crystal & space group & system & functional & remark & result & experiment \\
\hline
β-Si3N4 & - & (10-10) plane strained biaxially by -0.8% & DFT (PBEsol) & without LO-TO splitting & highest optical phonon frequency at Γ 1054 cm⁻¹ & unstrained Si3N4 (P63/m): highest zone-centre phonon = 1047 cm⁻¹ (Raman) \\
Pb3HfNb2O9 & Cmmm & +2.4% biaxial strain in the (001) plane & DFT (PBEsol) & - & mean density of states in a window of roughly ±0.4 eV centred on EF 0.315 states/eV per atom; average in-plane normal stress (+ tensile, − compressive) 8.176 GPa & - \\
CuS & #66 & - & PET-OMat-S (machine-learned potential) & - & total-energy difference E − E_P42/mmc -0.01 meV/atom & - \\
ordered In0.5Ga0.5S & #187 & [1-100] axis strained uniaxially by -2.25% & PBE+D3 & - & orientationally averaged effective hole mass (harmonic average) 0.376 m0 & - \\
Ti4AlSiC2 & #6 & pressure: 5 GPa & DFT (PBEsol) & - & distance from carbon to the furthest atom in its first coordination sphere 2.077 Å; dilatation ΔV/V -2.965 % & - \\
GaN & - & ultrathin sheet & DFT (r2SCAN) & - & orientationally averaged effective hole mass (harmonic average) 1.232 m0 & - \\
Mg2CdGe3O6 & #8 & - & HSE06@PBE & - & theoretical VBM–CBM gap 2.42 eV & - \\
Sn3GeSi2N8 & Pm & +1% biaxial strain in the (100) plane & DFT (PBE) & - & cell parameter a 8.314 Å; b-axis length 3.239 Å; c 8.477 Å; density 5.000 g/cm^3; ⟨dNN⟩ 1.857 Å; shortest bond length from Sn to its first coordination sphere 1.988 Å & - \\
Nb2Ti6Si7Ge & Pmmm & +2.25% shear strain between [100] and [010] & LAK & - & mean density of states in a window of roughly ±0.4 eV centred on EF 0.533 states/eV per atom & - \\
Ti4Co7Ge3Si3 & #160 & pressure: 2 GPa & DFT (PBEsol) & - & mean density of states in a window of roughly ±0.4 eV centred on EF 0.741 states/eV per atom & - \\
Cs3GaP2 & #15 & - & PBE0@PBE & - & theoretical minimum vertical band gap 2.502 eV & - \\
InAl2BN4 & #8 & - & SevenNet-0 (machine-learned potential) & - & E_form -0.68 eV/atom & - \\
NbN & #186 & - & DFT (PBEsol) & doubtful: it includes the strain energy of another functional's geometry & E_form -0.91 eV/atom & NbN (ε, hexagonal, P63/mmc): formation enthalpy = -234 kJ/mol \\
TaNbP4 & Cm & +3.6% uniaxial strain along [100] & DFT (PBEsol) & - & distance from niobium to the furthest atom in its first coordination sphere 3.230 Å; mean lateral strain ε_lat -0.794 % & - \\
Hf2ZrTiN4 & P2/m & -2% biaxial strain in the (100) plane & DFT (PBEsol) & - & V/N 10.8 Å^3/atom & - \\
cubic perovskite PbSnO3 & - & relaxed from Pmmm & GW (G0W0 from PBE) & - & theoretical minimum vertical band gap 3.313 eV & PbSnO3 (Fd-3m): band gap = 2.8 eV (powder, UV-vis diffuse reflectance) \\